Calculated properties

At the r2SCAN+U level, K3Ag2PuBr9 [#12] shows a site moments (Ag) of -0.11 μB and a site moments (Pu) of 4.49 μB. According to r2SCAN+rVV10, C20H14CuN10O14S4 [#2] has a site moments (Cu) of 0.67 μB. At the r2SCAN+U level, KPuVO5 [#15] shows a site moments (Pu) of 3.46 μB. According to DFT-r2SCAN, Na4Y3NpS8 [#166] has a site moments (Np) of 3.61 μB. According to DFT-r2SCAN, La2MgAlO6 [#148] has a site moments (O) of 0.16 μB. At the DFT-r2SCAN level, CrMnPtGa [F-43m] shows a site moments (Cr) of -3.15 μB, a site moments (Mn) of 3.93 μB, a site moments (Pt) of 0.18 μB and a site moments (Ga) of 0.06 μB. According to r2SCAN+U, Fr2CoF6 [#225] has a site moments (Co) of 0.91 μB. At the DFT-r2SCAN level, ScZr2Fe9 [R-3m] shows a site moments (Sc) of -0.53 μB and a site moments (Zr) of -0.74 μB. According to r2SCAN+rVV10, Rb3CaCe3S8 [#166] has a site moments (Ce) of 0.39 μB. At the r2SCAN+rVV10 level, Tl2UBr6 [#2] shows a site moments (U) of 1.95 μB. Experimentally, Ni0.5Pt0.5 (alloy, Fm-3m) has an ordered moment of 0.28 μB (for Ni, magnetic diffuse neutron scattering) and an ordered moment of 0.17 μB (for Pt, magnetic diffuse neutron scattering). At the DFT-r2SCAN level, NiPt [#141] shows a site moments (Ni) of 0.90 μB and a site moments (Pt) of 0.45 μB. At the r2SCAN+rVV10 level, Ba4PuCl10 [#87] shows a site moments (Pu) of 5.57 μB. According to r2SCAN+rVV10, K2LaUTe4 [#10] has a site moments (U) of 2.83 μB. At the DFT-r2SCAN level, Co8Rh2Pt [#12] shows a site moments (Rh) of 0.87 μB and a site moments (Pt) of 0.40 μB. According to r2SCAN+rVV10, Tl3PbU3Se8 [#166] has a site moments (U) of 2.24 μB. According to r2SCAN+U, Cs3Li2CeBr8 [#164] has a site moments (Ce) of 1.00 μB.